crystal & space group & case & method & remark & result & observed \\
\hline
cubic Ba$_2$ZrSnO$_6$ & Fm$\bar{3}$m, no. 225 & - & mBJ & doubtful & hole effective mass (harmonic mean over directions) 1.441 m0 & - \\
monoclinic Ga$_2$O$_3$ & - & - & SevenNet-l3i5 (machine-learned potential) & - & cell volume per atom 11.0 A^3/atom & volume = 10.44 Å³/atom (273 K, diffraction) \\
Hg5S4Se & I-4m2 & - & HSE06 & - & computed direct band gap 0.259 eV & - \\
BaCoV3O8 & R-3m & - & PBE+U & - & ΔH$_f$ -2.43 eV/atom & - \\
trigonal Li$_2$CuCl$_3$ & P$\bar{3}$m1, no. 164 & - & PW91 & - & effective mass of electrons 0.43 m0 & - \\
cubic perovskite LaTiO$_3$ & - & - & PBE & - & density of states N(E) averaged over approximately E$_F$ ± 0.2 eV 0.427 states/eV per atom & - \\
L12 NbIr$_3$ & - & - & PET-OMat-S (machine-learned potential) & - & longitudinal wave velocity of the polycrystalline aggregate 5.452 km/s; polycrystalline shear wave velocity 3.228 km/s; Debye temperature from elastic constants 430.1 K & - \\
trigonal ordered CuAl$_{0.5}$Ga$_{0.5}$O$_2$ & P$\bar{3}$m1, no. 164 & - & GW (G0W0 from PBE) & - & computed direct band gap 3.041 eV & - \\
O3-NaScO$_2$ & R$\bar{3}$m, no. 166 & - & PBE & - & lattice parameter a 3.185 angstrom; c 16.43 angstrom; density ρ 3.449 g/cm^3; mean nearest-neighbour (NN) spacing 2.226 angstrom; minimum first-shell distance around O 2.149 angstrom; maximum distance from O to its first-shell neighbors 2.149 angstrom & a = 3.166, c = 16.27 Å (diffraction) \\
CaPbTi2O6 & Pmm2 & - & PBE & - & lowest optical phonon frequency at Γ (imaginary shown as negative) 78.13 cm-1; relative permittivity ε$_r$ (electronic contribution, averaged over directions) 5.302; static refractive index n(0) averaged over directions 2.303 & - \\
TlSrWNbO6 & F-43m & on the lattice of KSrWNbO6 & PBE & - & computed energy band gap 0.00 eV & - \\
AlGaSbAs & Cm & - & LAK & - & effective mass of electrons 0.10 m0 & - \\